According to MACE-MPA-0 (machine-learned potential), Mg6Au2Pd in P-3m1, trigonal has a bulk modulus K of 57 GPa.
According to PET-OMAD-S (machine-learned potential), wurtzite BP in P63mc has a bulk modulus K of 162 GPa. Experimentally, BP (F-43m) has a bulk modulus of 172 GPa.
According to BEEF-vdW, Ta3Rh5 in Cmmm, orthorhombic has a bulk modulus K of 232 GPa.
According to HSE, CaMn2Sn2 in I4/mmm has a bulk modulus K of 49 GPa.
According to PET-OMAD-S (machine-learned potential), Sc2InN3 in P2_1/m, monoclinic has a bulk modulus K of 190 GPa.
At the PET-OMAD-S (machine-learned potential) level, NbAl2C2 in R-3m, rhombohedral shows a bulk modulus K of 157 GPa.
According to GGA-PBEsol, AgPtCuAl in Pmmm, orthorhombic has a bulk modulus K of 171 GPa.
According to rVV10, La2IBr5 in Cm has a bulk modulus K of 25 GPa.
According to MACE-MPA-0 (machine-learned potential), MnFePdGa in F-43m, cubic has a bulk modulus K of 140 GPa.
At the MACE-MPA-0 (machine-learned potential) level, PdAuNiSn in P3m1, trigonal shows a bulk modulus K of 90 GPa.
According to GGA-PBEsol, BaScGaTe4 in P-42m, tetragonal has a bulk modulus K of 24 GPa.
At the GGA-PBEsol level, ordered Hg0.2Cd0.8Se in R3m, rhombohedral shows a bulk modulus K of 52 GPa.